rock salt NiO / PBEsol (remark: doubtful) / volume 8.6 Å³/atom [observed: volume = 9.12 Å³/atom (diffraction)]
ordered Mg0.5Zn0.5SiN2 (#7), at 10 GPa / r²SCAN+rVV10 / volume 9.9 Å³/atom